{"formula": "stannite copper cadmium germanium selenide", "case": "uniaxial [110] strain of -2.4%", "xc": "HSE06", "calculated band gap [eV]": 0.86, "lab value": "unstrained Cu2CdGeSe4 (tetragonal stannite, I-42m): band gap = 1.2 eV (single crystal, 300 K, optical absorption)"}
{"formula": "LaYAl₂", "sg": "#123", "xc": "MS0", "calculated band gap [eV]": 0.00}
{"formula": "Zn₄HgSeTe₄", "sg": "#1", "xc": "PBEsol+D3(BJ)", "calculated band gap [eV]": 0.59}
{"formula": "HgCN2", "sg": "P21/c", "xc": "revM11", "calculated band gap [eV]": 8.55}
{"formula": "C5H3I2N", "sg": "Fmm2", "case": "+1.5% uniaxial strain along [100]", "xc": "DD-RSH-CAM", "calculated band gap [eV]": 5.46}
{"formula": "AlGaN2", "sg": "R-3m", "xc": "r2SCAN-L", "calculated band gap [eV]": 2.67}
{"formula": "ZnMoO₃", "sg": "#161", "xc": "HSE06", "calculated band gap [eV]": 0.00}
{"formula": "Sb2Se2Te", "sg": "R-3m", "case": "+1% uniaxial strain along [0001]", "xc": "HSE06+D3", "calculated band gap [eV]": 0.88}